crystal & symmetry & system & functional & theoretical band gap Eg [eV] & expt. \\
\hline
Ba2 Se4 Si1 & P21/m & - & CAM-B3LYP+SOC & 5.97 & - \\
Sc4As3S & Cmmm & -2% biaxial strain in the (001) plane & r2SCAN meta-GGA & 0.00 & - \\
sodium radium phosphide Na4RaP2 & R-3m & -2% uniaxial strain along [1-100] & HSE06 hybrid DFT & 1.33 & - \\
Ti2Ru3 & I4/mmm & - & HSE06 hybrid DFT & 0.00 & - \\
indium oxide In2O3 & R-3 & - & HSE06 hybrid DFT & 2.79 & In2O3 (Ia-3): optical gap = 3.7 eV (roughly, the onset of strong absorption, above a weak onset, at an unstated temperature) \\
ordered Ga0.2Al0.8P & I-4m2 & on the lattice of GaAl4As5 & TASK & 2.69 & - \\
wolframite-type ScTaO4 & P2/c & -0.75% biaxial strain in the (010) plane & HSE12s & 6.22 & - \\
Cd1 In1 P1 Se1 & R3m & - & r2SCAN+D3(BJ) & 0.92 & - \\
Al1 As2 Ga3 N2 & Cmm2 & - & TASK & 0.00 & - \\
MoSeTe & Pm & - & DD-RSH-CAM & 1.31 & - \\
γ-GaSe & - & +3% shear strain between [11-20] and [1-100] & DFT-LDA & 0.72 & unstrained GaSe (R3m): band gap = 2.1 eV (Photoluminescence) \\
Ba1 Ge3 Si1 Sr3 & Pmm2 & - & vdW-DF-cx & 0.00 & - \\
SnHgS2 & P3m1 & +1.5% uniaxial strain along [11-20] & B3LYP & 1.10 & - \\
BiSb3Se2Te4 & Pm & - & HSE06+D3(BJ) & 0.17 & - \\
As1 Ga3 N2 & P3m1 & -2% biaxial strain in the (10-10) plane & GGA-PBEsol & 0.00 & - \\
Ag1 Li1 Se4 Si1 Zn1 & I-4 & - & HSE06 hybrid DFT & 2.10 & - \\